How well do first-principles methods describe K3Nd3P4S16 (C2/c)?

Volume
- calculated, r2SCAN+rVV10: 26.56 Å³/atom
- experiment: 26.52 Å³/atom (220 K, diffraction)